According to GGA-PBEsol, ScCuRbN2 (P-4m2, #115) (under uniaxial strain of +1% in the [100] direction) (remark: doubtful) has a volume per atom of 18.2 Å^3/atom. According to Stillinger-Weber (force field), Hg4SSe2Te (Amm2) has a volume per atom of 28.6 Å^3/atom. At the vdW-DF-cx level, SnPbSSe (R3m, #160) shows a volume per atom of 26.9 Å^3/atom. At the SevenNet-0 (machine-learned potential) level, 4H-Ge (P63/mmc, #194) (at 1.5 gigapascals) shows a volume per atom of 23.1 Å^3/atom. Measurements on Ge (Fd-3m) at ambient pressure find a volume of 22.64 Å³/atom (298 K, diffraction).